MnP-type PtSi, biaxially strained by -2.25% in the (010) plane
functional: DFT (r2SCAN)
average volume per atom: 14.8 Å³/atom
measured: unstrained PtSi (Pnma): volume 14.79 Å³/atom (diffraction)

Sn2PdAu (No. 162), P = 6 GPa
functional: PET-OMat-S (machine-learned potential)
average volume per atom: 20.8 Å³/atom

Ga2Al3P4As (Imm2)
functional: DFT (r2SCAN)
average volume per atom: 20.9 Å³/atom

CuCo (No. 8)
functional: EAM (force field)
average volume per atom: 11.5 Å³/atom

ZnTe (P63mc), -0.5% uniaxial strain along [0001]
functional: PET-MAD-S 1.6 (machine-learned potential)
average volume per atom: 28.4 Å³/atom
measured: unstrained ZnTe (F-43m): volume 28.08 Å³/atom (diffraction)

RbMnH3 (Pm-3m)
functional: DFT (r2SCAN)
average volume per atom: 13.3 Å³/atom

Ga2NSb (No. 115)
functional: DFT (PBEsol)
average volume per atom: 18.4 Å³/atom

NbTiC2 (No. 166)
functional: DFT (PBEsol)
average volume per atom: 10.5 Å³/atom

Cr3Fe3GaBi (Pm), -3% uniaxial strain along [100]
functional: PET-OMat-S (machine-learned potential)
average volume per atom: 14.0 Å³/atom

Mg5S3Se2 (No. 160)
functional: DFT (PBEsol)
average volume per atom: 24.0 Å³/atom

γ′-Fe4N (No. 221), FM spin arrangement
functional: DFT (PBE)
average volume per atom: 10.9 Å³/atom
measured: Fe4N (P-43m): volume 10.89 Å³/atom (diffraction)

chalcopyrite MgSiN2 (No. 122)
functional: MACE-MPA-0 (machine-learned potential)
average volume per atom: 10.8 Å³/atom

CuAu-ordered GaInP2 (No. 115)
functional: DFT (PBEsol)
average volume per atom: 23.0 Å³/atom

PdCo (No. 221)
functional: MEAM (force field)
average volume per atom: 13.2 Å³/atom

NbMoIrAg (Pmm2)
functional: DFT (PBE)
average volume per atom: 16.1 Å³/atom

InBAsSb (No. 25), P = 3 GPa
functional: DFT (r2SCAN)
average volume per atom: 21.8 Å³/atom

NiAs-type PtSb (No. 194)
functional: RPBE
average volume per atom: 21.8 Å³/atom
measured: volume 20.10 Å³/atom (diffraction)

Re6SiGeC2 (No. 123)
functional: DFT (PBEsol)
average volume per atom: 13.2 Å³/atom

Co2Si (No. 194), P = 8 GPa
functional: PET-OMAD-S (machine-learned potential)
average volume per atom: 10.0 Å³/atom
measured: Co2Si (Pnma) at ambient pressure: volume 10.89 Å³/atom (diffraction)

GaAl2P2As (No. 156), uniaxially strained by +2% along [11-20]
functional: MACE-MPA-0+D3(BJ) (machine-learned potential)
average volume per atom: 21.1 Å³/atom

Zn5S4Se (No. 160)
functional: DFT (PBE)
average volume per atom: 20.8 Å³/atom

Ca3Cd (Fm-3m)
functional: DFT-LDA
average volume per atom: 29.3 Å³/atom

TlCsF3 (No. 225), biaxially strained by +1.6% in the (110) plane
functional: PET-OMAD-S (machine-learned potential)
average volume per atom: 21.9 Å³/atom

ZrAl2BaO6 (No. 155)
functional: DFT (PBEsol)
average volume per atom: 10.8 Å³/atom